## orthorhombic sodium copper titanium sulfide NaCuTiS$_3$ (Pnma, orthorhombic)
r2SCAN results
remark: another defect is cheaper
lowest formation energy of an A$_B$ + B$_A$ antisite defect pair: 1.36 eV

## B2 CoSc, spin-restricted
r2SCAN results
theoretical density: 5.80 g/cc
cohesive energy: 4.60 eV per atom
density of states at the Fermi energy: 0.364 per eV per atom

## cubic copper thiochromite (Fd$\bar{3}$m, cubic)
r2SCAN results
volume per atom: 17.0 Å³/atom
measured: volume 16.88 Å³/atom (diffraction)

## NiGa2 (I4/mmm)
r2SCAN results
remark: with most of the surface rearranged
equilibrium crystal shape (ECS) elongation: 1.09
degree of flatness of the equilibrium particle shape: 1
proportion of the equilibrium particle surface occupied by the dominant facet type: 39 %
average surface energy of the equilibrium crystal shape: 1.36 J/m^2
E$_{form}$ (5 nm NP): -0.180 eV per atom
sphericity of the equilibrium crystal shape: 0.96